Calculated properties

Within LDA, a neutral missing aluminum atom (site 2 of 2) in Al4AsSb3 (space group I-42m) (32-atom cell, from the pure elements) (remark: doubtful: it includes the strain energy of another functional's geometry) is found to have an E_f of 3.0 eV.

A neutral aluminum-on-molybdenum antisite in Sr2MoAlO6 (space group Fm-3m) (40-atom cell, from the pure elements) was studied in mBEEF (remark: doubtful: it includes the strain energy of another functional's geometry), where its E_f equals -3.2 eV.

Within r2SCAN+rVV10, sulfur-site bismuth in chalcopyrite CuGaS2 (1 in 16) is found to have a M_tot per cell of 1 μ_B and a largest local spin magnetic moment μ_spin of 0.207 μ_B.

Within HSE06, neutral interstitial tellurium in MgCd3Se2Te2 (space group P3m1) (48-atom cell, from the pure elements) (remark: doubtful: it includes the strain energy of another functional's geometry) is found to have an E_f of 1.3 eV.

V2Ru2Ga (space group Cmcm) was studied in PET-MAD-S 1.6 (machine-learned potential), where its isotropic shear modulus μ (Hill approximation) equals 101.6 GPa, its Young's modulus E in the Hill approximation equals 260.3 GPa, its Voigt-Reuss-Hill Poisson ratio ν_VRH equals 0.281, its longitudinal wave velocity of the polycrystalline aggregate equals 6.010 km/s, its polycrystalline shear wave velocity equals 3.317 km/s and its Debye temperature derived from elastic moduli equals 462.8 K.

Within r2SCAN, VMoFe2 (space group P4/mmm) is found to have a Debye temperature derived from elastic moduli of 540.8 K.

Ag2CdGeSTe3 (space group Cm) was studied in PBEsol, where its volume per atom equals 29 Å^3/atom.

Within SCAN+rVV10, Ti3Ta4NbC4 (space group P3m1) is found to have an electronic DOS in a window of about ±0.4 eV centered on the Fermi energy of 0.612 states/eV per atom.

Au2GaSn2 (space group Cmc21) was studied in HSE06, where its calculated electronic band gap equals 0.0 eV.

Within r2SCAN, a neutral H interstitial in RbTlC2O6 (space group R-3) (30-atom cell) is found to have a M_tot per cell of 1 μ_B and a largest local spin magnetic moment μ_spin of 0.243 μ_B.

The (001) surface of Pt4NiCu4 (space group I4/mmm) (3.7 Å film) was studied in PET-OMat-S (machine-learned potential), where its surface energy per unit area equals 1.8 J/m2.

Within MS-B86bl, the MgYAl4 (100) surface (space group Immm) (4.5 Å film) (remark: doubtful: it includes the strain energy of another functional's geometry) is found to have a surface energy per unit area of 1.1 J/m2.

Arsenic-site germanium in BaZrAs2O8 (space group P-3) (1 in 6) was studied in PET-OMat-S (machine-learned potential), where its energy of substitution equals 0.4 eV.

Within r2SCAN, the Zr6IrCu5 (010) surface (space group Cmmm) (20.4 Å film) is found to have a work function Φ of 3.7 eV.

the Y5RhAu4 (101) surface (space group P4/mmm) (10.3 Å film) was studied in r2SCAN, where its calculated electronic band gap equals 0.0 eV.

BaSi7P10 (space group P1) was studied in r2SCAN, where its unit-cell edge length a equals 6.212 Å, its b equals 8.148 Å and its unit-cell parameter c equals 8.196 Å. Measurements on it find a = 6.154, b = 8.042, c = 8.14 Å (single crystal, single-crystal X-ray diffraction, on the paper's own axes).

Within r2SCAN, Rb2WF4Cl2 (space group C2/m) is found to have a closest atom–atom distance of 1.946 Å.

Ca4GeTe4Se (space group I4) was studied in r2SCAN, where its volume per atom equals 31 Å^3/atom.

Within rev-vdW-DF2, Sb2OSTe (space group C2/m) is found to have an isotropic shear modulus μ (Hill approximation) of 16.19 GPa, a Young's modulus E in the Hill approximation of 40.47 GPa, a highest Gamma-point phonon wavenumber of the calculated cell of 549.3 cm-1, a Voigt-Reuss-Hill Poisson ratio ν_VRH of 0.250 and a hole effective mass (harmonic mean over directions) of 0.296 mₑ.

the NaTaN2 (110) surface (space group I-42d) (15.0 Å film) was studied in PBEsol, where its electron affinity χ equals 2.9 eV.

The (010) surface of Ba3Ag2Sn2 (space group C2/m) (12.4 Å film) was studied in HSE06, where its calculated electronic band gap equals 0.0 eV.

the RaAg2SnS4 (010) surface (space group I222) (10.8 Å film) was studied in PET-MAD-S 1.6 (machine-learned potential), where its surface energy per unit area equals 0.3 J/m2.

BaInVF6 (space group P3m1) was studied in PBEsol (remark: doubtful), where its calculated widest gap in the density of states around E_F equals 1.478 eV.

Copper-site zinc (site 2 of 2) in Cu2I3 (space group Cc) (1 in 12) was studied in HSE06, where its energy of substitution equals -1.6 eV.